DFT results

r2SCAN+D3(BJ) predicts that C12H14Ru (P212121) (at 4.5 GPa) has a unit-cell edge length a of 5.458 Å, a unit cell dimension b of 7.435 Å, a c lattice constant of 18.70 Å, a calculated density of 2.269 g/cm3, an average nearest-neighbor distance of 1.120 Å and a minimum distance from H to its nearest neighbors of 1.077 Å. When C12H14Ru (P212121) is measured, a = 5.953, b = 7.958, c = 19.791 Å (100 K, diffraction, on the paper's own axes).

r²SCAN gives SSc₂ (P6₃mc) (under 2 GPa pressure) a unit-cell edge length a of 3.512 Å, a c lattice constant of 11.39 Å, a calculated density of 3.329 g/cm3, an average nearest-neighbor distance of 2.544 Å, a minimum distance from S to its nearest neighbors of 2.543 Å and a longest S bond length in the first coordination shell of 2.546 Å.

r²SCAN gives V2Ni3 (Cmcm) a unit-cell edge length a of 12.74 Å, a unit cell dimension b of 4.383 Å, a c lattice constant of 4.117 Å, a calculated density of 8.032 g/cm3 and an average nearest-neighbor distance of 2.445 Å.

GGA-PBEsol predicts that CaEuFe₄Si₄ (Cmmm) (-3% (010) biaxial strain) has a unit-cell edge length a of 5.363 Å, a unit cell dimension b of 10.19 Å, a c lattice constant of 5.360 Å, a calculated density of 5.985 g/cm3, an average nearest-neighbor distance of 2.404 Å and a minimum distance from Fe to its nearest neighbors of 2.260 Å.

r2SCAN+D3(BJ) predicts that 1T-NbS₂ (-1% axial strain in the [0001] direction) has a unit-cell edge length a of 3.368 Å, a c lattice constant of 5.806 Å, a calculated density of 4.573 g/cm3, an average nearest-neighbor distance of 2.470 Å, a minimum distance from Nb to its nearest neighbors of 2.470 Å and a longest Nb bond length in the first coordination shell of 2.470 Å. Experiment gives NbS2 (P-3m1) a = 3.42, c = 5.938 Å (film, 293 K, synchrotron powder XRD). Experiment gives unstrained NbS2 (rhombohedral, R3m) a density of 4.4 g/cm³ (298 K).

HSE gives B₂BaBe₂F₂O₆Zn (P-3) (under 2 GPa pressure) a unit-cell edge length a of 4.584 Å, a c lattice constant of 7.648 Å, a calculated density of 4.489 g/cm3, an average nearest-neighbor distance of 1.590 Å, a minimum distance from Ba to its nearest neighbors of 2.691 Å and a longest Ba bond length in the first coordination shell of 3.004 Å. In experiments on B2BaBe2F2O6Zn (P-3) at ambient pressure, a = 4.6, c = 7.704 Å (293 K, X-ray diffraction).

r²SCAN predicts that Hf2InN (P63/mmc) has a unit-cell edge length a of 3.228 Å, a c lattice constant of 14.75 Å, a calculated density of 12.12 g/cm3 and an average nearest-neighbor distance of 2.449 Å. Experimentally, Hf2InN (P63/mmc) has c = 14.74 Å (Cr2AlC type).

r²SCAN predicts that Ag₃FrK₂Sb₂ (R-3m) has a unit-cell edge length a of 6.310 Å, a c lattice constant of 23.19 Å, a calculated density of 5.408 g/cm3 and an average nearest-neighbor distance of 3.117 Å.

r²SCAN gives Co2Ga2Ge (P-3m1) (-2% biaxial strain in the (0001) plane) a unit-cell edge length a of 3.873 Å, a c lattice constant of 4.979 Å, a calculated density of 8.472 g/cm3, an average nearest-neighbor distance of 2.388 Å, a minimum distance from Ge to its nearest neighbors of 2.342 Å and a longest Ge bond length in the first coordination shell of 2.342 Å.

GGA-PBEsol gives Mn2Co3Si (Cmmm) a unit-cell edge length a of 3.947 Å, a unit cell dimension b of 11.91 Å, a c lattice constant of 5.563 Å, a calculated density of 7.995 g/cm3, an average nearest-neighbor distance of 2.389 Å and a minimum distance from Mn to its nearest neighbors of 2.408 Å.

r²SCAN predicts that AuCd₂Zn₃ (R-3m) (+2% (0001) biaxial strain) has a unit-cell edge length a of 5.422 Å, a c lattice constant of 12.42 Å, a calculated density of 9.740 g/cm3, an average nearest-neighbor distance of 2.739 Å, a minimum distance from Cd to its nearest neighbors of 3.029 Å and a longest Cd bond length in the first coordination shell of 3.301 Å.

r²SCAN predicts that NaAc2OsSe6 (Fm-3m) has a unit-cell edge length a of 10.07 Å, a calculated density of 7.415 g/cm3 and an average nearest-neighbor distance of 2.680 Å.